Li2B3O4N (space group Pm) / HSE / theoretical least direct gap 7.77 eV
Mg3HgO4 (space group Pmn21) / r²SCAN / shear modulus 38 GPa / Young's modulus 103 GPa
ScMo$_3$O$_6$ (space group Ia$\bar{3}$) / r²SCAN+U / bulk modulus 181 GPa
AsTeO$_4$Br (space group P2$_1$/m) / r²SCAN+rVV10 / density 4.69 g/cm³ / energy above competing phases 36 meV/atom / cohesive energy 3.67 eV/atom
LiAt (space group P6$_3$/mmc) / r²SCAN+rVV10 / density 6.17 g/cm³ / energy above competing phases -801 meV/atom
ZnAl2S4 (space group P21) / r²SCANh / net magnetic moment 0.00 μB/atom
Ag2MnCO2F6 (space group #2) / r²SCAN (remark: the magnetic order is undecided) / net magnetic moment 0.25 μB/atom
CdCN2 (space group R-3m) / r²SCAN / net magnetic moment 0.00 μB/atom
InTa$_3$N$_6$ (space group Pna2$_1$) / r²SCAN / theoretical least direct gap 2.07 eV
CaPd$_5$C$_3$ (space group P$\bar{1}$) / r²SCAN (remark: the magnetic order is undecided) / largest atomic moment 0.19 μB / magnetisation 0.02 T / size of the spin polarisation at Fermi level 9 % / lead of parallel spins over the best other order 0.0 meV per magnetic atom
Mo$_2$O$_3$ (space group Ia$\bar{3}$), (110) slab / r²SCAN+U / surface energy 1.44 J/m2
HfFeSi$_3$ (space group Cmmm) / r²SCAN / formation energy -0.35 eV/atom
Ti$_2$TaO$_2$N$_3$ (space group Cmcm), (110) slab / r²SCAN / surface energy 1.02 J/m2
eskolaite (Cr$_2$O$_3$) / the RPA on the bulk modulus (on r²SCAN's orbitals) / bulk modulus by the RPA 234 GPa; vs measured: bulk modulus = 224 GPa (corundum)
CuSe4S2Br2 (space group P-1), (011) surface / r²SCAN+rVV10 / ionization energy 6.02 eV
MgTi$_3$O$_4$ (space group P$\bar{1}$) / r²SCAN+U / largest atomic moment 0.78 μB / magnetisation 0.00 T
Rh$_2$SbTe$_6$ (space group C2/m), NSP calculation / r²SCAN+rVV10 / volume 26.3 Å³/atom
BiAsS$_3$ (space group P2$_1$/m) / r²SCAN+rVV10 / theoretical band gap 1.01 eV
Fe$_9$Co$_4$ (space group I4/m), (100) slab / r²SCAN / surface energy 2.75 J/m2
CsPO$_3$ (space group P$\bar{4}$2$_1$c) / r²SCAN0 / net magnetic moment 0.00 μB/atom
Ti2VFe (space group Fm-3m) / GGA-PBEsol / formation energy -0.11 eV/atom
CuAlSn$_2$ (space group P$\bar{1}$) / r²SCAN / volume 24.4 Å³/atom
Mg$_3$Ta$_2$N$_4$ (space group Cm) / r²SCAN / density 7.87 g/cm³ / energy above competing phases 47 meV/atom / states at Fermi level 0.15 per eV per atom
Rb6Sr6Lu6Ag2SnTe7O42 (space group R-3) / HSE / theoretical least direct gap 3.31 eV
VNiSi$_2$ (space group Pbam) / r²SCAN / formation energy -0.48 eV/atom
Fe2MoO4 (space group C2/m) / r²SCAN+U / bulk modulus 183 GPa
γ-GeSi$_2$N$_4$ / r²SCAN / density 5.01 g/cm³ / energy above competing phases 95 meV/atom / cohesive energy 5.44 eV/atom
Sr$_2$CoPdO$_4$ (space group P2/m) / r²SCAN+U / volume 13.8 Å³/atom
CaZr$_5$C$_3$ (space group P2$_1$/m) / r²SCAN / formation energy -0.68 eV/atom
Cu$_3$ZnBeO$_5$ (space group Cm) / r²SCAN+U (remark: not an altermagnet) / spin polarisation of a current along its best direction 0.00 % / largest altermagnetic splitting 0.00 eV / mean altermagnetic splitting 0.000 eV
BeMnAl$_2$O$_6$ (space group Pna2$_1$) / HSE / largest atomic moment 2.53 μB / magnetisation 0.00 T / lead of parallel spins over the best other order -1 meV per magnetic atom
chalcopyrite MgSiN$_2$ / HSE / theoretical least direct gap 4.97 eV / density 3.17 g/cm³ / energy above competing phases 34 meV/atom; vs measured: MgSiN2 (Pna21): smallest direct gap = 6.35 eV (film, optical transmittance), density = 3.12 g/cm³ (X-ray density, X-ray powder diffraction)